crystal; space group; system; functional; TC (energy-mapping method) [K]; experimental value
α-VO(SO4); -; -; r2SCAN+U fit to orders, Monte Carlo; 7; Curie temperature = 4.2 K (α, approximate)
RbPtCrF6; F-43m; -; r2SCAN+U fit to orders, Monte Carlo; 214; -
MnPd2F6; P-31m; transition: Curie; r2SCAN+U fit to orders, Monte Carlo; 382; -
FeRhF6; R-3; -; r2SCAN+U fit to orders, Monte Carlo; 25; -
spinel MnFe2O4; Fd-3m; transition: Curie; r2SCAN+U fit to orders, Monte Carlo; 538; Curie temperature = 573 K (roughly)
Fe2VO4; Imma; transition: Curie; r2SCAN+U+rVV10 fit to orders, Monte Carlo; 384; Fe2VO4 (spinel, Fd-3m): Curie temperature = 440 K
KCo2F6; F-43m; transition: Curie; r2SCAN+U fit to orders, Monte Carlo; 303; -
MnVO3; Cmcm; transition: Curie; r2SCAN+U fit to orders, Monte Carlo; 73; MnVO3 (triclinic ilmenite (phase I), P-1): Curie temperature = 70 K